DFT results

compound  space group  system  method  remark  result  observed
ordered Sn$_{0.5}$Si$_{6.5}$Pb  P-42m  -  vdW-DF-cx  -  calculated band gap 0.0 eV  -
Pt₂SSeTe₂  R3m  -  HSE06  -  calculated band gap 0.0 eV  -
sodium tin arsenide (NaSnAs)  P6$_{3}$mc  -  PBEsol  -  calculated band gap 0.2 eV  band gap 0.65 eV (powder, diffuse reflectance)
Ni-Ag-Cu-Bi compound Ni$_{5}$AgCu$_{4}$Bi$_{2}$  Cm  -  PBEsol  -  lattice constant a 14.28 Å; lattice constant b 4.318 Å; lattice constant c 5.728 Å; density 11.01 g/cm³; mean distance to the nearest neighbour 2.531 Å; β of the conventional cell 113.5 °  -
tantalum niobium vanadium carbide (Ta$_{2}$Nb$_{2}$VC$_{5}$)  R3m  under biaxial strain of +0.75% in the (0001) plane  vdW-DF-C09  -  calculated band gap 0.0 eV  -
Cd$_{2}$Zn$_{2}$SeTe$_{3}$  P-4m2  -  PBEsol  -  extinction coefficient at 193 nm 2.348  -
Ba$_{2}$HgAsBi  Cmc2$_{1}$  -  AM05  -  calculated band gap 0.0 eV  -
Ti-Nb-Co-Cu compound TiNbCo$_{2}$Cu  Ama2  -  PET-OMat-S (machine-learned potential)  -  shear modulus (Hill average) 52.55 GPa; Young's modulus (Hill average) 142.6 GPa; highest zone-centre vibration of the computed cell 288.6 cm⁻¹; energy relative to the Pmc21 order -3.444 meV/atom; Poisson's ratio (Hill average) 0.357; longitudinal speed of sound in a polycrystal 5.511 km/s  -
MgSnPAs  I2$_{1}$2$_{1}$2$_{1}$  -  r2SCAN  -  formation energy -0.4 eV per atom  -
Ag-Au-In compound AgAuIn$_{8}$  C222  -  rVV10  doubtful  density of states within about 0.2 eV of the Fermi level 0.398 states/eV per atom  -
lithium titanium niobium oxide (Li$_{2}$Ti$_{7}$Nb$_{6}$O$_{30}$)  P3  uniaxial strain ε = -4.5% along [1-100]  LDA  -  calculated smallest direct gap 2.444 eV  -
Cu2GaAlSe4  Aem2  +2.4% biaxial strain in the (001) plane  HSE06  -  calculated smallest direct gap 0.855 eV  -